Calculated properties

Sr₃MoO₆ (space group C2/m, #12), -2.25% axial strain in the [010] direction; r²SCAN; volume per atom: 14.7 Å^3/atom
Ba₂N (space group R3̄m, #166); rev-vdW-DF2; volume per atom: 35.5 Å^3/atom; vs lab value: volume = 35.03 Å³/atom (293 K, diffraction)
TbMn₄Au (space group F4̄3m, #216); PET-OMat-S (machine-learned potential) (remark: not the ground state); volume per atom: 15.2 Å^3/atom
Co₃Ni₂Cu₂ (space group R3m, #160); r²SCAN; volume per atom: 10.9 Å^3/atom
Sb₂O₂Se (space group Immm, #71), at a pressure of 1.5 GPa; r²SCAN; volume per atom: 20.4 Å^3/atom
Hf₂RhZn₃ (space group P4mm, #99); r²SCAN; volume per atom: 16.4 Å^3/atom
Ba₂MgZnN (space group P4/mmm, #123); SevenNet-l3i5 (machine-learned potential); volume per atom: 28.8 Å^3/atom
CdZn₆Te₇ (space group R3m, #160); MACE-MPA-0 (machine-learned potential); volume per atom: 30.8 Å^3/atom
Rb4PtAs2 (space group R-3m); r²SCAN; volume per atom: 40.1 Å^3/atom
Na₂TlSbO₄ (space group I4̄2m, #121); LAK; volume per atom: 17.0 Å^3/atom
Ba₃SrRh₂O₉ (space group P3̄m1, #164), at a pressure of 1.5 GPa; GGA-PBEsol; volume per atom: 15.0 Å^3/atom
tetragonal BaO₂; DFT-LDA; volume per atom: 15.7 Å^3/atom; vs lab value: volume = 16.33 Å³/atom (diffraction)
BeZn3Se4 (space group I-42m); PET-MAD-S 1.6 (machine-learned potential); volume per atom: 21.2 Å^3/atom
Mg₃HgZn₃S₇ (space group R3m, #160); HSE; volume per atom: 21.9 Å^3/atom
SrCa3Cu4 (space group P3m1), -2% uniaxial strain along [1-100]; PET-OMAD-S (machine-learned potential); volume per atom: 26.6 Å^3/atom
RbNa₅As₂ (space group Immm, #71), -1% isotropic strain within the (010) plane; GGA-PBEsol; volume per atom: 30.8 Å^3/atom
Fe₄Pd₃Ni (space group I4/mmm, #139), -0.8% isotropic strain within the (001) plane; SevenNet-l3i5 (machine-learned potential); volume per atom: 13.3 Å^3/atom
VPtTe₄ (space group P2/m, #10); DFT-LDA; volume per atom: 24.8 Å^3/atom
NpS (space group Pm-3m); r²SCAN; volume per atom: 20.8 Å^3/atom
LiAuH₂S₂ (space group Pm, #6), at a pressure of 12 GPa; GGA-PBEsol; volume per atom: 11.8 Å^3/atom
CrB-type MoB, +1% isotropic strain within the (100) plane; GGA-PBEsol; volume per atom: 10.3 Å^3/atom; vs lab value: unstrained MoB (I41/amd): volume = 10.23 Å³/atom (diffraction)
TiCr2AlC2 (space group P63/mmc), at 20 GPa; SevenNet-0 (machine-learned potential); volume per atom: 10.1 Å^3/atom
LaAu4Pb3 (space group P4/mmm); r²SCAN; volume per atom: 25.7 Å^3/atom
Rb₄HfS₄ (space group I4̄2m, #121), at a pressure of 4 GPa; GGA-PBEsol; volume per atom: 32.1 Å^3/atom
CaZnGa₃ (space group I4̄m2, #119); GGA-PBEsol; volume per atom: 18.7 Å^3/atom
MgCdSSe (space group R3m, #160); r2SCAN+SOC; volume per atom: 25.7 Å^3/atom
Ba3FeSn2O9 (space group P-3m1), +0.8% uniaxial strain along [11-20]; r²SCAN; volume per atom: 13.6 Å^3/atom
HfPt₂S₃Se₃ (space group P3m1, #156); PET-MAD-S 1.6+D3(BJ) (machine-learned potential); volume per atom: 21.0 Å^3/atom
C₂₈H₂₀N₂O₄ (space group C2/c, #15), at a pressure of 1.5 GPa; r2SCAN+D3(BJ); volume per atom: 8.6 Å^3/atom; vs lab value: C28H20N2O4 (C2/c) at ambient pressure: volume = 9.51 Å³/atom (123 K, diffraction)
HfZr₃Sb₂P₂ (space group P3m1, #156); PET-OMAD-S (machine-learned potential); volume per atom: 20.5 Å^3/atom
ZrTiS₄ (space group P2/m, #10), +3% isotropic strain within the (100) plane; rev-vdW-DF2; volume per atom: 21.7 Å^3/atom
ZrTa3C4 (space group C2/m); PET-OMAD-S (machine-learned potential); volume per atom: 11.3 Å^3/atom